DFT results

D019 Ni₃In, [1-100] axis strained uniaxially by -1.6% / HISS (remark: doubtful: the cell isn't fully relaxed) / theoretical band gap 0.0 eV [experiment: unstrained Ni3In (P63/mmc): band gap = 0 eV (a metal, no gap)]
VCo₃Se₄ [P-43m] / PET-OMat-S (machine-learned potential) / heat of formation -0.3 eV atom⁻¹
La2RuCu3 [R-3m] / r2SCAN / bulk resistivity × MFP, c direction 18.40 10⁻¹⁶ Ω m²
Sr₂K₂NiO₂Se₂ [I4/mmm] / PBEsol (remark: without LO-TO splitting) / highest optical phonon frequency at Γ 359 cm^-1
SrZrPt₂ [P4/mmm] / PBEsol (remark: without LO-TO splitting) / highest optical phonon frequency at Γ 195 cm^-1
Y₂Co₂SiGe [Imma] / LDA (remark: doubtful: it includes the strain energy of another functional's geometry) / heat of formation -0.8 eV atom⁻¹
ceria (CeO₂) [Fm-3m], +1.5% biaxial strain in (111), no Poisson relaxation / HSE06 / theoretical E_g (direct) 3.630 eV / E_strain 7.358 meV atom⁻¹ / average in-plane normal stress (+ tensile, − compressive) 6.249 GPa [experiment: unstrained CeO2 (cubic fluorite, Fm-3m): smallest direct gap = 3.27 eV (powder, UV-vis absorption)]
BaAsF [Cmcm], +1% biaxial strain in the (001) plane / r²SCAN+SOC / volume 24 A^3/atom
Y₃CuO₆ [P2/m] / DD-r²SCANH / theoretical band gap 2.7 eV
Ti₃Fe₂Ga₃ [P-62m] / MACE-MPA-0 (machine-learned potential) / heat of formation -0.4 eV atom⁻¹
BaAl [I4/mmm] / r2SCAN / lattice parameter a 7.642 Å / c lattice constant 9.447 Å / ρ 3.957 g/cm3 / mean nearest-neighbour (NN) spacing 3.123 Å [experiment: BaAl (phase not stated): density = 3.924 g/cm³ (X-ray density)]
CdBe₃S₄ [R3m], under 0.5 GPa / HSE12 / theoretical E_g (direct) 3.429 eV